{"compound": "purple plague (Al₂Au)", "method": "PBEsol", "cell volume per atom [Å³ per atom]": 18, "experiment": "volume 18.00 Å³/atom (diffraction)"}
{"compound": "trigonal KP₂TlZn₂", "space_group": "P3̄m1", "method": "PBEsol", "elastic stiffness coefficient c13 [GPa]": 17.19, "elastic stiffness coefficient c33 [GPa]": 52.35, "elastic stiffness coefficient c44 [GPa]": 19.19, "Poisson's ratio νH in the Hill approximation": 0.240, "polycrystalline longitudinal sound velocity [km/s]": 3.979, "transverse sound velocity vt of the polycrystalline aggregate [km/s]": 2.326}
{"compound": "tetragonal Fe₂NiPtSn₄Ta₄", "space_group": "I4̄", "method": "PBEsol", "electron band mass [m_e]": 0.80}
{"compound": "C6H8Cl6Cu2N4", "space_group": "P-1", "system": "-0.8% biaxial strain in the (001) plane", "method": "M11", "remark": "not the ground state", "highest spin moment of any atom [μ_B]": 0.740}
{"compound": "orthorhombic Hf₂Rh₃", "space_group": "Immm", "system": "lattice fixed to that of V₂Rh₃", "method": "vdW-DF", "calculated bandgap [eV]": 0.0}
{"compound": "tetragonal AlNaSe₂", "space_group": "I4̄2d", "system": "-0.8% uniaxial strain parallel to [110]", "method": "r2SCAN", "hole eff. mass (directional harmonic avg.) [m_e]": 0.640, "strain-induced change in total energy [meV/atom]": 0.061, "stress along the uniaxial loading direction (positive for tension) [GPa]": -0.092}
{"compound": "tetragonal CoMnPt₂", "space_group": "I4/mmm", "method": "SevenNet-l3i5 (machine-learned potential)", "remark": "not the ground state", "lowest optical phonon frequency at Γ (imaginary shown as negative) [cm⁻¹]": 74.04}
{"compound": "monoclinic Co₃Ni₄Pt", "space_group": "P2/m", "method": "HSE06", "net spin moment [μB per atom]": 1.2}
{"compound": "tetragonal CoF₃K", "space_group": "P4/mmm", "system": "under uniaxial strain of +1.5% in the [001] direction, other dimensions fixed", "method": "r2SCAN", "net spin moment [μB per atom]": 0.0}
{"compound": "tetragonal Al₂CaS₄", "space_group": "I422", "method": "HSEsol", "calculated bandgap [eV]": 4.4, "experiment": "Al2CaS4 (Fddd): optical gap 4.83 eV (at 13 K, by optical absorption, on a single crystal)"}
{"compound": "trigonal ordered WS₁.₇₅Te₀.₂₅", "space_group": "P3m1", "method": "LDA", "remark": "doubtful: the gap is so narrow that the bands may be inverted", "electron band mass [m_e]": 0.45}
{"compound": "In2SbAs", "space_group": "P-6m2", "method": "BEEF-vdW", "cell volume per atom [Å³ per atom]": 28}
{"compound": "orthorhombic GeLa₂O₇Ti", "space_group": "Cmc2₁", "system": "+3% shear deformation between [001] and [100]", "method": "r2SCAN", "mean nearest-neighbor separation [Å]": 1.972, "minimum first-shell coordination distance d_min of Ge [Å]": 1.799, "largest Ge–ligand distance in the first coordination shell [Å]": 2.072}
{"compound": "tetragonal AuCd₂Co₂RhTa₂", "space_group": "P4̄m2", "system": "+3% equibiaxial strain in (110)", "method": "PBEsol", "near-Fermi-level density of states (DOS, window half-width ≈ 0.4 eV) [states/eV per atom]": 0.663, "spin polarization P close to the Fermi level [%]": 0.36, "highest spin moment of any atom [μ_B]": 0.987, "strain-induced change in total energy [meV/atom]": 26.49, "average in-plane stress (tensile positive) [GPa]": 9.191}
{"compound": "hexagonal AlCoPt", "space_group": "P6̄2m", "method": "EAM (force field)", "cell volume per atom [Å³ per atom]": 14}
{"compound": "rhombohedral Pb₄Se₅Sn", "space_group": "R3̄m", "method": "HSE06", "calculated bandgap [eV]": 0.6}
{"compound": "orthorhombic Se₂Si", "space_group": "Ibam", "system": "-1.5% equibiaxial strain in (001)", "method": "r²SCAN+D3(BJ)", "calculated lowest direct band-gap energy E_dir [eV]": 2.254}
{"compound": "orthorhombic MoSi₄Ti₃", "space_group": "Pmmm", "method": "SOGGA", "E_f [eV per atom]": -0.6}
{"compound": "monoclinic Al₂As₂In₃Sb₃", "space_group": "Cm", "system": "-2% equibiaxial strain in (001)", "method": "r2SCAN", "strain-induced change in total energy [meV/atom]": 7.199, "average in-plane stress (tensile positive) [GPa]": -1.946}
{"compound": "monoclinic Nb₂ReS₈W", "space_group": "Pm", "method": "rVV10", "near-Fermi-level density of states (DOS, window half-width ≈ 0.4 eV) [states/eV per atom]": 0.294, "relative energy vs. the Pmm2 ordering with 0% heteroatomic pairs [meV/atom]": -95.33}
{"compound": "InAl3N2P2", "space_group": "P3m1", "method": "HSE12s", "calculated bandgap [eV]": 0.4}
{"compound": "pyrite N₂Pt", "system": "-0.5% equibiaxial strain in (111)", "method": "r²SCAN+rVV10", "electron band mass [m_e]": 0.59}
{"compound": "rhombohedral H₆NiPb", "space_group": "R3̄m", "method": "vdW-DF-cx", "remark": "doubtful: it includes the strain energy of another functional's geometry", "E_f [eV per atom]": 0.1}
{"compound": "orthorhombic AlGaS₂Te", "space_group": "Pmm2", "system": "+3% shear deformation between [100] and [001]", "method": "PBEsol", "remark": "doubtful", "electron band mass [m_e]": 0.45}